DFT results

## Ir4Ni (Immm)
PBEsol results
bulk modulus: 357 GPa

## HfPdCuSn (F-43m)
PET-MAD-S 1.6 (machine-learned potential) results
remark: without LO-TO splitting
top optical phonon: 158 cm-1

## K3TaSeTe3 (R3m), +0.8% strain applied along the [1-100] axis
PBEsol results
energy relative to the unstrained cell: -0.065 meV/atom
uniaxial stress, positive in tension: -0.086 GPa

## Ba3Ga2O6 (I4/mmm)
r2SCAN results
energy of formation: -2.5 eV/atom

## Sr2Cr2OTe2F2 (I4/mmm), under 12 GPa pressure
PBEsol results
net moment: 0.5 μB/atom

## VPt3 (Pm-3m), -1.5% strain applied along the [001] axis
PBEsol+DMFT results
largest lasting moment of a d shell in the paramagnet: 1.349 μB
largest instantaneous moment of a d shell: 2.210 μB
mass enhancement of the quasiparticles: 2.091

## AgH (silver hydride) (P63/mmc)
vdW-DF3-opt1 results
lowest optical phonon at the zone centre (negative if imaginary): -1176 cm⁻¹

## CaCu4In (F-43m), +1.5% strain applied along the [001] axis
r2SCAN+D3(BJ) results
density of states within about 0.2 eV of the Fermi level: 0.444 states/eV per atom

## SnGeSi4 (Imm2)
WC results
remark: doubtful: it includes the strain energy of another functional's geometry
energy of formation: 0.1 eV/atom

## ScV3N4 (Cmmm)
PBEsol+DMFT results
calculated band gap: 0.0 eV

## ordered HfS2Br1.5Cl0.5 (P1)
rVV10 results
energy of formation: -1.4 eV/atom

## MgSnP2O8 (C2/m)
r2SCAN+D3(BJ) results
mean electron mass: 0.56 m_e

## KSrCO3F (P-6m2), -2% biaxial strain in the (0001) plane
AM05 results
volume: 16 Å³/atom
measured: unstrained KSrCO3F (P-6m2): volume 16.07 Å³/atom (293 K, diffraction)

## Hf3VC4 (I4/mmm), in the Hf3TaC4 lattice
WC results
density of states within about 0.2 eV of the Fermi level: 0.385 states/eV per atom

## alpha-titanium, +3% shear deformation between [11-20] and [1-100]
TM results
density of states within about 0.2 eV of the Fermi level: 1.061 states/eV per atom
mean Fermi velocity: 2.826 10⁵ m/s
energy relative to the unstrained cell: 3.081 meV/atom
shear stress: 1.719 GPa

## Mg4CoNiO6 (C2/m)
LDA results
remark: doubtful: it includes the strain energy of another functional's geometry
energy of mixing from Mg2NiO3 and Mg2CoO3 in the P-3m1 structure: 10.04 meV/atom

## RbCuO (I4/mmm)
LDA results
remark: doubtful: it includes the strain energy of another functional's geometry
energy of formation: -1.1 eV/atom

## Zr2InC (R-3m)
RPA@r2SCAN results
energy of formation: -0.8 eV/atom

## YbNi4Au (F-43m)
r2SCAN results
remark: doubtful
volume: 13 Å³/atom

## ordered Na0.5Li0.5BeBi (P-3m1)
PBEsol results
remark: doubtful
Poisson's ratio (Hill average): 0.317

## SrCu2O3 (Pmmn), -1.5% strain applied along the [001] axis
PBEsol+DMFT results
largest lasting moment of a d shell in the paramagnet: 0.791 μB
largest instantaneous moment of a d shell: 0.919 μB

## ordered Y3Sn0.5Ge0.5C (Fm-3m)
r2SCAN results
energy of formation: -0.8 eV/atom

## NiGe (Pmmn)
PBEsol results
transverse speed of sound in a polycrystal: 2.343 km/s
elastic Debye temperature: 336.4 K

## NiPt (P4/mmm), in the RuPt lattice
HSEsol results
net moment: 0.7 μB/atom
measured: unstrained NiPt (disordered, Fm-3m): saturation moment per atom 0.25 μB (disordered, vibrating sample magnetometer)

## Mo4Pt3Rh (Cmm2)
PBEsol results
bulk modulus: 305 GPa

## ordered Cd0.5Hg0.25Zn0.25Te0.25Se0.5S0.25 (Pm)
PBEsol results
transverse speed of sound in a polycrystal: 1.672 km/s
elastic Debye temperature: 186.3 K

## ScZrN2 (P4/mmm), -1.5% strain applied along the [110] axis
PET-OMAD-S (machine-learned potential) results
energy relative to the unstrained cell: 3.848 meV/atom
uniaxial stress, positive in tension: -7.400 GPa

## YSi2 (yttrium disilicide) (C2/m)
HSE12+SOC results
calculated band gap: 0.0 eV
measured: YSi2 (phase not stated): band gap 0 eV (metallic, no gap)

## Al2Co3RhNi2 (Fmmm)
N12 results
volume: 12 Å³/atom

## RbScTe2 (R3m)
PBEsol results
remark: doubtful
static permittivity: 16

## ordered CuGaSe1.5Te0.5 (C2)
r2SCAN results
calculated smallest direct gap: 0.567 eV

## Li3Nb2BiO9 (P-3m1)
r2SCAN results
mean electron mass: 0.42 m_e